Li2TlAsI6 in R-3, +2% uniaxial strain along [0001] by evGW0@r2SCAN => calculated band gap 3.32 eV
ScSCl in P-6m2 by r2SCAN0 => calculated band gap 3.42 eV
BaSrBiAsO₆ in R3 by HISS+SOC => calculated band gap 2.97 eV
Hf3S3SeTe2 in P31m by r2SCAN+D3(BJ)-ATM => calculated band gap 0.45 eV
C16 Zr₂Ni in I4/mcm by HSE12s => calculated band gap 0.00 eV; vs experiment: band gap = 0 eV (a metal, no gap)
V3Mo3Ni2 in R32 by HSE (remark: doubtful: the cell isn't fully relaxed) => calculated band gap 0.00 eV
RbPN₂ in Fd-3m by PBEsol0 => calculated band gap 5.01 eV
BaYAgTe₃ in Cmcm by HSE12s+SOC => calculated band gap 1.11 eV